formula & symmetry & system & method & remark & computed band gap [eV] & expt. \\
\hline
Ga$_{2}$InScO$_{6}$ & No. 44 & - & HSE06 & - & 4.08 & - \\
Ti$_{3}$ZrCd$_{8}$O$_{16}$ & No. 3 & - & r²SCAN & - & 2.32 & - \\
Zr2Nb2BiSb & Cmcm & - & HSE06 & - & 0.00 & - \\
sodium metagallate (NaGaO$_{2}$) & - & slab cut parallel to the (010) plane, ~7 Å thick, outermost Na replaced by Ag & WC & - & 1.09 & - \\
Sn$_{3}$CuAuCo & No. 164 & - & LDA & - & 0.00 & - \\
SrGeN$_{2}$ & No. 14 & (001) slab, 7.9 Å thick film & LDA & - & 1.34 & - \\
hafnium germanate (HfGeO$_{4}$) & No. 125 & (100) slab, 12.7 Å thick film & HSE06 & - & 5.42 & - \\
AgIBr$_{2}$ & No. 12 & (100) slab, 14.7 Å thick film & GGA-PBEsol & - & 0.35 & - \\
In$_{3}$AlCd$_{2}$O$_{8}$ & No. 166 & - & HSE06 & - & 2.74 & - \\
CuAuNi$_{2}$ & No. 99 & (110) slab, 3.8 Å thick film & HSEsol & - & 0.00 & - \\
NbHfC & No. 8 & - & vdW-DF2 & - & 0.00 & - \\
PtTeCl$_{2}$ & No. 2 & nanosheet, 1L nanosheet & vdW-DF-cx & - & 1.51 & - \\
YTaO4 & I41md & (110) surface, 4.9 Å film & MGGAC & - & 5.23 & bulk YTaO4 (phase not stated): optical gap 5.1 eV (absorbance spectrum) \\
MnPt2Al4 & R-3m & (0001) surface, 13.5 Å film & BEEF-vdW & - & 0.00 & - \\
Ti$_{2}$Hf$_{2}$Se$_{5}$Te$_{3}$ & No. 6 & nanosheet, 3-layer-thick film & HSE06+D3(BJ) & - & 0.00 & - \\
Al$_{3}$NiCoRh & No. 156 & (11$\bar{2}$0) slab, 8.2 Å thick film & HSE06 & - & 0.00 & - \\
Ba$_{2}$GeO$_{2}$Te$_{2}$ & No. 11 & (010) slab, 12.8 Å thick film & HSE12s & - & 2.11 & - \\
Al$_{7}$P$_{4}$Sb$_{3}$ & No. 146 & - & HSE06 & - & 1.88 & - \\
Ta$_{3}$HfSb$_{4}$ & No. 146 & - & HISS & - & 0.00 & - \\
Al$_{3}$PtHf$_{3}$Ge$_{2}$ & No. 189 & (10$\bar{1}$0) slab, 11.7 Å thick film & GGA-PBEsol & - & 0.00 & - \\
RuTa$_{2}$CN$_{2}$ & No. 6 & - & EV93 & - & 0.00 & - \\
Sr$_{4}$SiGe$_{3}$F$_{4}$ & No. 6 & - & HSEsol & - & 1.18 & - \\
Ni$_{3}$GeTe$_{2}$ & No. 194 & nanosheet, 2-layer-thick film & r²SCAN+D3(BJ) & - & 0.00 & - \\
Mo$_{6}$V & No. 166 & (10$\bar{1}$1) slab, 3.7 Å thick film & HSE12s & - & 0.00 & - \\
Cu$_{6}$Au$_{5}$Mn & No. 71 & (001) slab, 5.9 Å thick film & PBEsol+DMFT & - & 0.00 & - \\
Ca$_{6}$LiNa$_{2}$N$_{3}$Se$_{3}$ & No. 12 & - & GGA-PBEsol & doubtful: it relaxed to a cell whose proportions differ from the given one's by over 8% & 0.65 & - \\
Al$_{4}$InN$_{5}$ & No. 87 & - & revPBE0 & - & 5.64 & Al0.8In0.2N (alloy, P63mc): band gap 4.24 eV (film, along c, 300 K, spectroscopic ellipsometry) \\
AgAuSb & No. 216 & (110) slab, 13.6 Å thick film & HSEsol & - & 0.00 & - \\
NiRh & No. 141 & (100) slab, 9.0 Å thick film & HSEsol & - & 0.00 & - \\
CuCoRu$_{2}$ & No. 187 & (11$\bar{2}$0) slab, 5.2 Å thick film & GGA-PBEsol & - & 0.00 & - \\
GaMg & No. 187 & - & HSE12 & - & 0.00 & - \\
PtSSe & Cm & - & HISS & - & 0.92 & - \\